With HSE06, we obtain for ZnPbHg$_6$Se$_8$ in Pm a calculated electronic band gap of 0.48 eV.
Calculations on MoCo$_4$Al$_5$ in P4/mmm (biaxial ε$_∥$ = -1.2%, (001) plane) with r2SCAN+SOC yield a near-Fermi-level density of states (DOS, window half-width ≈ 0.2 eV) of 0.527 states/eV per atom, an E(ε) − E(0) of 1.747 meV atom⁻¹ and a mean biaxial stress (tension positive) of -1.593 GPa.
With r2SCAN+SOC, we obtain for Au$_4$AgIn in Cmmm a near-Fermi-level density of states (DOS, window half-width ≈ 0.2 eV) of 0.294 states/eV per atom.
With PBEsol, we obtain for Hf$_3$IrAu$_2$Al$_3$ in P$\bar{6}$2m (at 8 gigapascals) a near-Fermi-level density of states (DOS, window half-width ≈ 0.2 eV) of 0.464 states/eV per atom.
Calculations on rock-salt RbH in Fm$\bar{3}$m with PBEsol yield a Hill-averaged shear modulus G$_H$ of 9.12 GPa, an E$_{VRH}$ of 21.99 GPa, a second-order elastic constant C$_{11}$ of 28.17 GPa, a second-order elastic constant C$_{12}$ of 4.58 GPa and a second-order elastic constant C$_{44}$ of 7.67 GPa.
With PET-OMat-S (machine-learned potential), we obtain for Ce$_2$AsCl$_2$I in P4mm (remark: without LO-TO splitting) a highest Γ-point phonon frequency of 237 cm^-1.
In the lab, Gd2O3 (Ia-3) shows a volume of 15.80 Å³/atom (293 K, diffraction). Calculations on A-type Gd$_2$O$_3$ with PBEsol yield a V/N of 13.9 Å³ per atom.
Calculations on C$_{16}$H$_{24}$Br$_4$CuN$_2$ in C2 with r2SCAN+D3(BJ) yield a maximum local spin moment of 0.493 μ_B.
Calculations on Cu$_3$In in Fm$\bar{3}$m with HISS yield a near-Fermi-level density of states (DOS, window half-width ≈ 0.2 eV) of 0.210 states/eV per atom and a mean magnitude of the group velocity on the Fermi surface of 15.82 10⁵ m/s.
With LDA, we obtain for AsO2 in Im-3m a near-Fermi-level density of states (DOS, window half-width ≈ 0.4 eV) of 0.480 states/eV per atom.
Calculations on TaNb$_{10}$ in C2/m (at 10 gigapascals) with PBEsol yield a near-Fermi-level density of states (DOS, window half-width ≈ 0.4 eV) of 1.308 states/eV per atom.
With r2SCAN, we obtain for CaAg$_2$ in Imma (biaxial ε$_∥$ = -1%, (001) plane) (remark: doubtful: the k-mesh, or the interpolation on it, may be too coarse) a near-Fermi-level density of states (DOS, window half-width ≈ 0.2 eV) of 0.356 states/eV per atom.
With r2SCAN+rVV10, we obtain for PbSnSe$_2$ in Amm2 a ΔH$_f$ of -0.55 eV/atom.
In experiments on TaB (Cmcm), the volume is 11.21 Å³/atom (diffraction). With TM, we obtain for TaB in Cmcm a V/N of 11.2 Å³ per atom.
Calculations on Hf$_2$PtSe$_3$Te$_3$ in Cm with rev-vdW-DF2 yield a V/N of 26.3 Å³ per atom.
Calculations on Rb$_2$ScSbSe$_4$ in P2/m with SevenNet-0 (machine-learned potential) yield a ΔH$_f$ of -1.14 eV/atom.